Computed values

We ran DFT (r2SCAN) on PdNiF2 (space group R-3m) (remark: doubtful: it includes the strain energy of another functional's geometry) and found that its enthalpy of formation is -1.17 eV/atom.
We ran DFT-PBEsol on Ba2PN3 (space group Cmcm) and found that its enthalpy of formation is -0.97 eV/atom.
We ran r2SCAN+D3(BJ)-ATM on LaAu (space group Pnma) (remark: doubtful: it includes the strain energy of another functional's geometry) and found that its enthalpy of formation is -0.89 eV/atom.
When Al8AsP3Sb4 (space group R-3m) is calculated with hybrid DFT (HSE06) (remark: doubtful: it includes the strain energy of another functional's geometry), the enthalpy of formation is -0.15 eV/atom.
We ran hybrid DFT (HSE06) on TiBi2 (space group Fddd) (remark: doubtful: it includes the strain energy of another functional's geometry) and found that its enthalpy of formation is -0.20 eV/atom.
When barium peroxide (BaO2) (space group Pnma) is calculated with DFT-PBEsol (remark: doubtful), the enthalpy of formation is -1.97 eV/atom. Measurements on BaO2 (I4/mmm) find a formation enthalpy of -634.2 kJ/mol (298 K, Kubaschewski thermochemical tables).
When ScRh2Pt (space group P4/mmm) is calculated with OFR2 (remark: doubtful: it includes the strain energy of another functional's geometry), the enthalpy of formation is -0.78 eV/atom.
When Ba4SrZn5 (space group P4/mmm) is calculated with MS1 (remark: doubtful: it includes the strain energy of another functional's geometry), the enthalpy of formation is -0.13 eV/atom.
We ran hybrid DFT (HSE06) on TiNiGe2 (space group P4/nmm) (remark: doubtful: it includes the strain energy of another functional's geometry) and found that its enthalpy of formation is -0.45 eV/atom.
We ran SOGGA on Sr2LuNbO6 (space group P21/c) (remark: doubtful: it includes the strain energy of another functional's geometry) and found that its enthalpy of formation is -3.15 eV/atom.
When TaTi2SnSe8 (space group P3m1) is calculated with HSE06+D3(BJ), the enthalpy of formation is -0.94 eV/atom.
When Cu6InO8 (space group Fm-3m) is calculated with DFT-PBEsol, the enthalpy of formation is -0.78 eV/atom.
We ran rev-vdW-DF2 on SrAl2Ge2O8 (space group P-3) (remark: doubtful: it includes the strain energy of another functional's geometry) and found that its enthalpy of formation is -2.58 eV/atom.
We ran hybrid DFT (HSE06) on SrMgAu2Ge2 (space group P-3m1) (remark: doubtful: it includes the strain energy of another functional's geometry) and found that its enthalpy of formation is -0.51 eV/atom.
We ran PET-OMat-S (machine-learned potential) on ScAl4As3Se3 (space group Pmm2) and found that its enthalpy of formation is -0.68 eV/atom.
When 413 MAX phase Ti4AlN3 is calculated with PET-OMat-S (machine-learned potential), the enthalpy of formation is -1.50 eV/atom.